Computed values

DFT (r2SCAN) gives Pt4SO3 in I-42m a volume of 14.2 Å³ per atom. DFT (r2SCAN) predicts that AuGa intermetallic in Pnma (remark: without LO-TO splitting) has a top zone-centre optical mode of 201 cm^-1. DFT-PBEsol gives In<sub>6</sub>GaN<sub>2</sub>As<sub>5</sub> in R3m (remark: without LO-TO splitting) a top zone-centre optical mode of 498 cm^-1. PET-OMat-S+D3(BJ) (machine-learned potential) predicts that InAlP2 in R3m (+3% biaxial strain in the (11-20) plane) has an energy difference ΔE with respect to the unstrained lattice of 19.17 meV atom⁻¹ and a mean in-plane stress σ<sub>∥</sub> (positive = tensile) of 4.348 GPa. PBEsol+D3(BJ) predicts that GeS<sub>2</sub>O<sub>8</sub> in C2/m has a volume of 12.6 Å³ per atom. DFT-PBEsol gives ordered Cd<sub>0.2</sub>Zn<sub>0.8</sub>O in C2/m a frequency of the lowest Γ-point optical mode (negative values denote imaginary frequencies) of 87.36 cm^-1. DFT (r2SCAN) predicts that VAl intermetallic in P2<sub>1</sub>/m has a density of electronic states g(E) within roughly 0.2 eV on either side of the Fermi level of 0.606 states/eV per atom, a ⟨v<sub>F</sub>⟩ of 2.975 10⁵ m/s, a direction-averaged Drude plasma frequency of 3.626 eV and a (ρλ)_avg over directions of 14.22 10⁻¹⁶ Ω m². hybrid DFT (HSE06) predicts that TiNb intermetallic in I4/mmm has a density of electronic states g(E) within roughly 0.2 eV on either side of the Fermi level of 1.315 states/eV per atom. hybrid DFT (HSE06) predicts that the cesium actinium sulfide CsAcS<sub>2</sub> in P6<sub>3</sub>/mmc has a calculated lowest direct band-gap energy E<sub>dir</sub> of 3.768 eV. DFT (r2SCAN) predicts that the lithium zinc gallium sulfide LiZn<sub>2</sub>GaS<sub>4</sub> in I-42m (at 10 GPa) has a relative volume variation of -11.48 %. hybrid DFT (HSE06) gives NaNO<sub>3</sub> (sodium nitrate) in R32 a volume of 13.1 Å³ per atom. In the lab, NaNO3 (R-3c) shows a volume of 12.69 Å³/atom (diffraction). DFT-PBEsol predicts that MgS (magnesium sulfide) in P4<sub>2</sub>/mnm (biaxially strained by -1% in the (110) plane) has a calculated VBM–CBM gap of 3.33 eV. DFT (r2SCAN) gives L12 TiPd3 in Pm-3m (+2% biaxial strain in the (001) plane) a density of electronic states g(E) within roughly 0.2 eV on either side of the Fermi level of 0.515 states/eV per atom, a ⟨v<sub>F</sub>⟩ of 2.233 10⁵ m/s, an energy difference ΔE with respect to the unstrained lattice of 9.003 meV atom⁻¹ and a mean in-plane stress σ<sub>∥</sub> (positive = tensile) of 4.713 GPa. PET-OMat-S (machine-learned potential) gives V<sub>7</sub>Cr intermetallic in I4/mmm a c<sub>11</sub> of 193.5 GPa, a c<sub>12</sub> of 198.0 GPa, a c<sub>13</sub> of 135.8 GPa, a c<sub>33</sub> of 250.9 GPa and a c<sub>44</sub> of -3.03 GPa. HISS predicts that Ta<sub>2</sub>PtGa<sub>3</sub> intermetallic in R-3m has a density of electronic states g(E) within roughly 0.2 eV on either side of the Fermi level of 0.262 states/eV per atom. DFT-PBEsol predicts that the strontium vanadium nickel arsenide SrVNiAs<sub>2</sub> in I-4m2 has an isotropic aggregate V<sub>S</sub> of 2.398 km/s and a Debye temperature (elastic) of 299.3 K. hybrid DFT (HSE06) predicts that MgTlO<sub>6</sub>I in P312 (at 8 GPa) has a frequency of the lowest Γ-point optical mode (negative values denote imaginary frequencies) of 98.93 cm^-1. DFT (r2SCAN) predicts that ordered PbSbO<sub>2</sub>Br<sub>0.5</sub>Cl<sub>0.5</sub> in Amm2 (ε_[001] = -1.6%, uniaxial) has a distance from chlorine to the furthest atom in its first coordination sphere of 3.723 Å and an average transverse strain of 0.315 %. DFT-PBEsol predicts that NaAsF<sub>6</sub> (sodium hexafluoroarsenate) in R-3 has a Hill-averaged shear modulus G<sub>H</sub> of 7.50 GPa, a polycrystalline Young's modulus (Hill) of 16.78 GPa, a c<sub>11</sub> of 15.42 GPa, a c<sub>12</sub> of -2.77 GPa and a c<sub>13</sub> of 7.05 GPa. DFT (r2SCAN) predicts that TiPtPdZn intermetallic in I-4m2 (cell parameters taken from ScPtPdZn) has an electron-phonon resistivity at 300 K of 64.4 μΩ·cm. hybrid DFT (HSE06) predicts that LaSn2Ge2 in P-3m1 has a calculated VBM–CBM gap of 0.00 eV. DFT (r2SCAN) predicts that CaTlO<sub>6</sub>Cl in P312 has an enthalpy of formation of -0.48 eV per atom. DFT-PBEsol predicts that A15 Ta<sub>3</sub>Au in Pm-3n (biaxially strained by +1% in the (001) plane) has a density of electronic states g(E) within roughly 0.2 eV on either side of the Fermi level of 1.476 states/eV per atom, an energy difference ΔE with respect to the unstrained lattice of 4.739 meV atom⁻¹ and a mean in-plane stress σ<sub>∥</sub> (positive = tensile) of 4.417 GPa. rSCAN predicts that chalcopyrite zinc silicon nitride (remark: doubtful: it includes the strain energy of another functional's geometry) has an enthalpy of formation of -1.01 eV per atom. DD-r²SCANH gives NaICl<sub>2</sub> in P6<sub>3</sub>/mmc a calculated VBM–CBM gap of 3.83 eV. hybrid DFT (HSE06) predicts that the copper mercury aluminum sulfide CuHg<sub>2</sub>AlS<sub>4</sub> in I-42m has an enthalpy of formation of -0.60 eV per atom. hybrid DFT (HSE06) gives ordered In<sub>0.5</sub>Al<sub>0.5</sub>Sb<sub>0.25</sub>As<sub>0.75</sub> in P-4m2 a calculated VBM–CBM gap of 1.03 eV. DFT-PBEsol gives ZrRh<sub>2</sub>Li intermetallic in P4/mmm a density of electronic states g(E) within roughly 0.2 eV on either side of the Fermi level of 0.455 states/eV per atom and a ⟨v<sub>F</sub>⟩ of 5.024 10⁵ m/s. DFT (r2SCAN) predicts that Zn<sub>3</sub>SSe<sub>2</sub> in I-4m2 (remark: doubtful) has a κ<sub>L</sub>,c(300 K) of 14.01 W m-1 K-1. DFT-PBEsol gives ordered In<sub>0.5</sub>Al<sub>0.5</sub>Sb in P-4m2 (biaxially strained by +2% in the (001) plane) a volume of 32.2 Å³ per atom. PET-OMat-S (machine-learned potential) gives V<sub>3</sub>CrRu<sub>4</sub> intermetallic in Im-3m (remark: without LO-TO splitting) a top zone-centre optical mode of 254 cm^-1. DFT (LDA) predicts that the lead tin oxide Pb<sub>3</sub>SnO in Pm-3m (cell parameters taken from Ca<sub>3</sub>SnO) (remark: without LO-TO splitting) has a top zone-centre optical mode of 237 cm^-1.